DFT results

Q: What does GGA-PBE give for trigonal WMoN₂ (P3̄m1)?
A: The volume is 10.1 A^3/atom.

Task: estimate the GGA-PBEsol result for orthorhombic HfNb₂TiO₈ (Pmm2).
Answer: largest local magnetic moment (spin contribution) 0.483 μ_B

Q: What does PET-MAD-S 1.6 (machine-learned potential) give for orthorhombic SnSi₂Ge₃ (C222₁)?
A: The arithmetic mean of the Voigt and Reuss shear moduli is 39.83 GPa, the Young's modulus E in the Hill approximation is 99.82 GPa, the highest Γ-point phonon frequency of the simulation cell is 389.2 cm^-1, the configurational energy (C222 ordering taken as zero) is -10.98 meV per atom, the Poisson's ratio (Voigt–Reuss–Hill average) is 0.253 and the estimated Vickers hardness (empirical correlation) is 6.015 GPa.

Task: estimate the GGA-PBE result for rhombohedral MgIn₂N₂ (R3̄m).
Answer: a 3.336 Å, c lattice constant 23.29 Å, ρ 6.256 g/cm³ and mean nearest-neighbour distance 2.263 Å

Task: estimate the optB88-vdW result for monoclinic CdZn₂SeTe₂ (Cm).
Answer: calculated energy band gap 0.60 eV

Q: What does GGA-PBEsol give for fluorite-type CoSi₂ (-1.5% biaxial strain in the (110) plane)?
A: The lowest optical phonon frequency at Γ (imaginary shown as negative) is 340.3 cm^-1.

Task: estimate the GLLB-SC result for trigonal InGaSSe (P3m1) (+1.5% biaxial strain in the (0001) plane).
Answer: hole eff. mass (directional harmonic avg.) 0.284 m0

Q: What does PET-OMat-S (machine-learned potential) give for trigonal CdZn₅S₅Se (P3m1) (+1.6% biaxial strain in the (10-10) plane)?
A: The strain energy E_s is 3.923 meV per atom and the average in-plane normal stress (+ tensile, − compressive) is 1.792 GPa.

Task: estimate the GGA-PBE result for In5P3As2 (R3m).
Answer: volume 28.1 A^3/atom

Q: What does r²SCAN give for monoclinic HfGeTi₂O₈ (P2) (+2.4% biaxial strain in the (001) plane)?
A: The strain energy E_s is 12.67 meV per atom and the average in-plane normal stress (+ tensile, − compressive) is 7.192 GPa.

Task: estimate the r²SCAN result for Cu3Au-type Nb₃Si.
Answer: enthalpy of formation -0.28 eV atom⁻¹

Q: What does GGA-PBE give for tetragonal RuNbN₂ (P4/mmm) (at 12 GPa)?
A: The lowest optical phonon frequency at Γ (imaginary shown as negative) is -256.6 cm^-1.

Task: estimate the r²SCAN result for an ultrathin sheet of GaTe (remark: without LO-TO splitting).
Answer: ω_max(Γ) 285 cm^-1

Q: What does GW (G0W0@PBE) give for rock-salt RbI?
A: The calculated energy band gap is 6.09 eV.
In the lab, it shows a band gap of 6.1 eV (rocksalt).

Task: estimate the HSE06@PBE result for cubic SrSnO₃ (Pm3̄m).
Answer: calculated energy band gap 3.13 eV
In the lab, SrSnO3 (Pnma) shows an optical gap of 4.1 eV (roughly, an indirect gap, at an unstated temperature).

Task: estimate the GGA-PBEsol result for orthorhombic SnSi₃ (Pmn2₁) (+1.8% shear strain between [010] and [100]) (remark: doubtful: the gap is so narrow that the bands may be crossed or inverted).
Answer: calculated energy band gap 0.10 eV

Q: What does LDA give for cubic Pb₄Te₃Se (Pm3̄m) (+1% uniaxial strain along [110])?
A: The volume is 30.9 A^3/atom.

Task: estimate the revPBE result for cubic HfTa₂ (Fd3̄m) (on the lattice of HfV2).
Answer: calculated energy band gap 0.00 eV

Task: estimate the GGA-PBE result for M'-type YTaO₄ (+1.6% biaxial strain in the (001) plane, other dimensions held).
Answer: strain energy E_s 4.893 meV per atom and average in-plane normal stress (+ tensile, − compressive) 4.080 GPa

Task: estimate the WC result for tetragonal Hg₅Se₄Te (I4̄m2) (remark: doubtful: it includes the strain energy of another functional's geometry).
Answer: enthalpy of formation -0.15 eV atom⁻¹

Task: estimate the GGA-PBE result for Pb2InTaO6 (P4/mmm) (remark: doubtful).
Answer: m_e* 0.47 m0

Q: What does LDA give for tetragonal Mg₃ZnO₄ (P4/mmm) (at 20 GPa)?
A: The average high-frequency dielectric constant is 3.557.

Q: What does PET-OMAD-S (machine-learned potential) give for Y3Ge6N11 (P4bm)?
A: The enthalpy of formation is -0.66 eV atom⁻¹.

Task: estimate the r²SCAN result for an ultrathin sheet of SnVS₂Se₂.
Answer: electronic density of states near the Fermi level (within about 0.2 eV) 0.345 states/eV per atom, spin polarization near E_F 65.55 % and largest local magnetic moment (spin contribution) 1.249 μ_B

Task: estimate the GGA-PBEsol result for HfTa2NbN4 (P3m1) (P3m1 order with 10% unlike pairs).
Answer: volume 10.6 A^3/atom

Q: What does GGA-PBE give for rutile HfO2 (P42/mnm) (+2% uniaxial strain along [110])?
A: The calculated smallest valence-to-conduction band gap at the same k-point is 3.965 eV.
Measurements on unstrained HfO2 (monoclinic, P21/c) find a smallest direct gap of 5.61 eV (powder, 300 K, diffuse reflectance).

Task: estimate the GGA-PBE result for rhombohedral Ti₂Ru₄PtAl₃ (R3m) (-1.5% uniaxial strain along [0001]).
Answer: electronic density of states near the Fermi level (within about 0.2 eV) 0.340 states/eV per atom, strain energy E_s 2.932 meV per atom and uniaxial stress (tension positive) -4.351 GPa

Task: estimate the GGA-PBE result for monoclinic AlTaO₄ (C2/m) (+4.5% shear strain between [010] and [001]).
Answer: strain energy E_s 5.419 meV per atom and σ_shear 3.190 GPa

Task: estimate the r²SCAN result for cubic AuMnSi (F4̄3m).
Answer: electronic density of states near the Fermi level (within about 0.2 eV) 0.247 states/eV per atom, ⟨v_F⟩ 9.091 10⁵ m/s, spin polarization near E_F 46.42 % and largest local magnetic moment (spin contribution) 4.091 μ_B

Q: What does GW (G0W0@PBE) give for alpha-BeBr₂ (-3.6% uniaxial strain along [001])?
A: The calculated smallest valence-to-conduction band gap at the same k-point is 7.808 eV.

Task: estimate the GGA-PBE result for Ti3IrSi4 (Pm) (-2.25% uniaxial strain along [100], other dimensions held).
Answer: electronic density of states near the Fermi level (within about 0.2 eV) 0.585 states/eV per atom

Q: What does PBE+D3(BJ) give for HgGeN2 (P-6m2) (on the lattice of HgSiN2) (remark: doubtful)?
A: The Fermi-level density of states is 0.432 states/eV per atom.